Simulation summary

LaO2 [Fm-3m] was studied in AM05, where its mean atomic volume equals 15.3 Å^3/atom. Within optB88-vdW, Ca3Au2Zn2Sb4 [P-3m1] (+2.4% biaxial (0001) strain at constant perpendicular cell length) is found to have an electronic density of states near the Fermi level (within about 0.4 eV) of 0.093 states/eV per atom. TiS [P-6m2] was studied in HSE06, where its mean atomic volume equals 14.4 Å^3/atom. Experiment gives TiS (R-3m) a volume of 14.86 Å³/atom (diffraction). CdRu2P [Cmcm] was studied in r2SCAN, where its ΔH_f equals -0.32 eV atom⁻¹. Ti2TaIr [Ama2] was studied in WC, where its electronic density of states near the Fermi level (within about 0.2 eV) equals 1.022 states/eV per atom. ScIr2Co [P4/mmm] was studied in PBEsol, where its unit-cell parameter a equals 3.851 Å, its cell parameter along the c axis equals 3.763 Å, its ρ_calc equals 14.53 g/cm3 and its average nearest-neighbour interatomic distance equals 2.692 Å. Pt2GeSi2 [P63/mmc] was studied in PBEsol, where its electronic density of states near the Fermi level (within about 0.2 eV) equals 0.334 states/eV per atom. PrAuO3 [R-3c] was studied in r2SCAN+SOC, where its electronic density of states near the Fermi level (within about 0.2 eV) equals 0.654 states/eV per atom, its highest spin moment of any atom equals 1.770 μB and its largest absolute orbital contribution to an atom's magnetic moment equals 0.235 μB.